DFT (r2SCAN) run on LiAsF6 (R-3) finished: cell parameter a = 4.883 Å, lattice parameter c = 13.04 Å; vs observed: a = 5.016, c = 13.028 Å (powder XRD)